Simulation summary

compound, space group, system, expt., functional, remark, result
ordered GaAs₀.₇₅P₀.₂₅, Cm, -3% biaxial strain in the (001) plane, "GaAs0.75P0.25 (alloy, F-43m): band gap 1.72 eV (film, photoluminescence)", HSE06@PBE, -, theoretical smallest direct gap 1.443 eV
4H-SiC, P6₃mc, -2.4% biaxial strain in the (0001) plane, -, revPBE, -, strain energy 24.15 meV atom⁻¹; average in-plane stress (tensile positive) -15.05 GPa
ZnTaSbO₆, F4̄3m, -, -, DFT (PBE), -, cell volume per atom 13.6 Å3/atom
V4CN3, Pm-3m, on the lattice of Ti4CN3, -, DFT (PBE), doubtful, elastic tensor component C12 107.7 GPa; largest local spin magnetic moment μ_spin 0.000 μ_B; isotropic Poisson ratio (VRH) 0.222
wurtzite AlP, P63mc, -, AlP (F-43m): band gap 2.5 eV (0 K), DFT (r2SCAN), -, theoretical band gap Eg 2.31 eV
In₂Ga₃AlN₆, P3m1, -, -, r²SCAN+rVV10, -, cell volume per atom 12.5 Å3/atom
PdFe, P-6m2, -, -, DFT (PBEsol), without LO-TO splitting, ω_max(Γ) 244 cm⁻¹
Na₆STeCl₂, C2, -, -, HSE06@PBE, -, theoretical smallest direct gap 2.901 eV
ordered Ta₀.₂₅Nb₀.₇₅P, P3m1, -, -, DFT (r2SCAN), doubtful: it includes the strain energy of another functional's geometry, ΔEf -0.25 eV/atom
PdPtSi₂, Pmn2₁, +3% biaxial strain in the (001) plane, -, DFT (r2SCAN), -, average DOS within approximately ±0.2 eV of the Fermi level 0.225 states/eV per atom; strain energy 19.51 meV atom⁻¹; average in-plane stress (tensile positive) 6.872 GPa
ordered NiGe₀.₂₅Si₀.₇₅, P2₁, -, -, GFN1-xTB (tight binding), doubtful: it relaxed to a cell whose proportions differ from the given one's by over 8%, cell volume per atom 13.8 Å3/atom
Ti₄VN₅, R3̄m, +1.5% biaxial strain in the (11-20) plane, -, GFN1-xTB (tight binding), -, strain energy 4.241 meV atom⁻¹; average in-plane stress (tensile positive) 4.963 GPa
LiCuI₂, Pmn2₁, -, -, DFT (PBE), -, conduction-band effective mass 0.25 mₑ
Al₃Fe, Pm3̄m, -, -, PBE+SOC, doubtful, compression modulus 129 GPa
Sr₄Bi₂PN, Amm2, -, -, DFT (r2SCAN), -, ΔEf -0.83 eV/atom
TaNb₅C₆, P6̄, -, -, RPBE, -, theoretical band gap Eg 0.00 eV
Ag₂AuBi, F4̄3m, -, -, DFT (r2SCAN), -, average DOS within approximately ±0.2 eV of the Fermi level 0.474 states/eV per atom; mean magnitude of the group velocity on the Fermi surface 6.518 10⁵ m/s
Fe₅CuSe₆, R3̄, +0.5% biaxial strain in the (0001) plane, -, DFT (PBE), -, cell volume per atom 16.2 Å3/atom
Li₂BiNbO₆, P4/m, -, -, SevenNet-l3i5 (machine-learned potential), -, elastic tensor component C44 43.33 GPa
ordered BaZr₀.₅Hf₀.₅O₃, Fm3̄m, -, -, DFT (PBE), without LO-TO splitting, ω_max(Γ) 780 cm⁻¹
Gd2Ni3GeSi, P21/c, -, -, PBE+U, -, cell volume per atom 17.8 Å3/atom
BaSnO₂S, P4/mmm, -, -, DFT (PBEsol), -, cell volume per atom 17.8 Å3/atom
TiMoRe₂, Fm3̄m, -, -, PET-OMat-S (machine-learned potential), without LO-TO splitting, ω_max(Γ) 275 cm⁻¹
Ce4Se3O4, Amm2, -, "density 6.42 g/cm³ (X-ray density), a = 8.514 Å (single crystal, single-crystal X-ray diffraction, on the paper's own axes)", DFT (PBEsol), -, calculated density 7.093 g/cm³; average nearest-neighbor distance 2.455 angstrom; lattice parameter a 8.506 angstrom; b 3.836 angstrom; lattice parameter c 12.36 angstrom; average Ce-site bond length (4 nearest neighbors) 2.350 angstrom
ordered Mg₀.₅Hg₀.₅S, R3m, -2.4% biaxial strain in the (0001) plane, -, PET-OMAD-S (machine-learned potential), -, strain energy 8.151 meV atom⁻¹; average in-plane stress (tensile positive) -2.270 GPa
ordered Sr₀.₅Ba₀.₅ZrO₃, Pmm2, -, -, DFT (PBE), doubtful, hole effective mass (harmonic mean over directions) 1.344 mₑ
Pb₄CdSnTe₆, P3̄m1, -, -, DFT (PBE), -, lowest Γ-point phonon frequency excluding acoustic modes (imaginary reported as negative) 22.69 cm⁻¹
In₅N₂P₃, Cm, -3% biaxial strain in the (11-20) plane, -, TPSS, -, average DOS within approximately ±0.2 eV of the Fermi level 0.066 states/eV per atom
B2 LiAu, -, -, -, DFT (PBE), -, average DOS within approximately ±0.2 eV of the Fermi level 0.239 states/eV per atom; mean magnitude of the group velocity on the Fermi surface 11.11 10⁵ m/s
PbSnO₃, Pm3̄m, on the lattice of PbTiO3, "unstrained PbSnO3 (Fd-3m): band gap 2.8 eV (powder, UV-vis diffuse reflectance)", DFT-LDA, -, theoretical smallest direct gap 2.940 eV
ordered AlSe₀.₅S₀.₅, -, nanosheet, -, PBE0@PBE, -, theoretical smallest direct gap 4.146 eV
L12 PdCu3, Pm-3m, -, -, LAK, -, average DOS within approximately ±0.2 eV of the Fermi level 0.350 states/eV per atom; mean magnitude of the group velocity on the Fermi surface 7.534 10⁵ m/s